Calculated properties

* Zr3TiTa4Si4 (zirconium titanium tantalum silicide) (Amm2, #38): DFT (r2SCAN) volume per atom 17.8 A^3/atom
* YCd2SbO6 (R3, #146), fixed Cd2YBiO6 cell: DFT (r2SCAN) (remark: without LO-TO splitting) highest phonon wavenumber at q = 0 (without LO–TO splitting) 658 cm^-1
* Hf3ZrGe4 (hafnium zirconium germanide) (Cm, #8): PET-OMAD-S (machine-learned potential) G_Hill 62.03 GPa, modulus of elasticity (Hill average) 159.7 GPa, max. Γ phonon freq. (computed cell) 254.0 cm^-1, ΔE_mix vs. Cmcm ZrGe and Cmcm HfGe -0.456 meV/atom, VRH Poisson's ratio 0.287, polycrystalline longitudinal sound velocity 4.432 km s⁻¹
* inverse Heusler CoFe2Ge: hybrid DFT (HSE06) volume per atom 12.1 A^3/atom
* Cd3Mg2Se3S2 (Cm, #8): PET-OMat-S (machine-learned potential) incompressibility 48 GPa
* RhBaO6I (P312, #149), applied [11-20]–[0001] shear of +6.75%: AM05 ε∞ (isotropic average) 4.955, mean long-wavelength refractive index 2.226
* Pd-Ni-Sn compound PdNiSn4 (P4/mmm, #123): DFT (r2SCAN) a 4.489 Å, c 6.373 Å, crystallographic density Dx 8.275 g/cm3, avg. NN distance rNN 2.731 Å, average nearest-neighbor distance around Pd (CN = 8) 2.786 Å
* stannite-type SnCoCu2S4: DFT (r2SCAN) (remark: not the ground state) max. atomic spin moment ms 2.319 μB
* Mg-Au-In compound Mg2AuIn (Fm-3m, #225): r²SCAN+SOC volume per atom 19.5 A^3/atom
* ZnMg2PbSeTe3 (Amm2, #38): DFT-PBEsol (remark: doubtful: the gap is so narrow that the bands may be crossed or inverted) calculated direct gap Eg,dir 0.848 eV
* Al4AsSbBi2 (P2/m), at 0.5 GPa: hybrid DFT (HSE06) DOS within ~0.2 eV of EF 0.372 states/eV per atom
* TaW3Se7Te (P3m1): r²SCAN+D3(BJ) E_f -0.61 eV per atom
* InGa3NP2As (Pmm2), +1.5% biaxial strain in the (001) plane: hybrid DFT (HSE06) calculated direct gap Eg,dir 0.715 eV
* MgGa2O4 (magnesium gallium oxide) (Cmcm, #63): MACE-MPA-0 (machine-learned potential) (remark: without LO-TO splitting) highest phonon wavenumber at q = 0 (without LO–TO splitting) 663 cm^-1 [experiment: MgGa2O4 (alloy, Fd-3m): highest zone-centre phonon = 744 cm⁻¹ (Raman)]
* ScPdP (scandium palladium phosphide) (P-62m, #189): hybrid DFT (HSE06) volume per atom 15.8 A^3/atom
* Al7InN5As3 (Pm, #6): HSEsol (remark: doubtful: the gap is so narrow that the bands may be inverted) direction-averaged hole mass mh (harmonic mean) 0.356 m_0